Simulation summary

At the r2SCAN+D3(BJ) level, neutral antisite Sn on the Pd sublattice (Sn_Pd) in Sn2Pd (space group Fm-3m, No. 225) (Sn-rich environment, 24 atoms per supercell) (remark: doubtful) shows a defect formation energy of 1.58 eV.
According to r2SCAN, an Ag8Au3(100) slab (space group C2/m, No. 12) (8.7 Å thick) has a surface energy σ of 1.10 J m⁻².
At the r2SCAN level, Sr2Zn2BiAsF2 (space group Imma) shows a conduction-band effective mass of 0.20 m_e.
At the r2SCAN level, BiLa3Te2 (space group C2/m, No. 12) shows a bulk modulus of 55 GPa.
At the HSE06 level, CaGe2O5 (space group P-1) shows a lattice parameter a of 5.450 angstrom, a b-axis lattice constant of 5.520 angstrom and a unit cell dimension c of 6.905 angstrom. In experiments on it, c = 6.862 Å (powder X-ray diffraction, on the paper's own axes).
According to DSH, In3Cu4ScO8 (space group P2/m, No. 10) has a calculated maximum gap around the Fermi energy of 2.705 eV and a calculated HOMO-LUMO gap of 2.705 eV.
According to HSE06, RhCoZnAl (space group F-43m) (remark: doubtful: it includes the strain energy of another functional's geometry) has a formation energy per atom of -0.52 eV per atom.
At the PBEsol level, a Pb substitutional on In (Pb_In) in In2AuTi (space group P4/mmm, No. 123) (1/16 substitution) shows a DOS near E_F (about ±0.4 eV) of 0.535 states/eV per atom.
At the PBEsol level, C substituting for N (site 7 of 8) in ZrTa4Nb3N8 (space group P3m1) (12.5% C) shows a DOS near E_F (about ±0.4 eV) of 0.297 states/eV per atom.
According to r2SCAN+D3(BJ), ordered NbTe1.5Se1.5 (space group Pm, No. 6) has a DOS near E_F (about ±0.4 eV) of 0.417 states/eV per atom and a NbTe3–NbSe3 mixing energy (P21/m endmembers as reference) of 11.16 meV/atom.
At the PBEsol level, Pt substituting for Ni in TiCoNiCu (space group F-43m) (1 in 8) shows a substitutional energy of -0.62 eV.
According to r2SCAN, an AgYCaS3(100) slab (space group P2_1/m, No. 11) (7.3 Å thick) has a VBM depth below vacuum of 5.08 eV.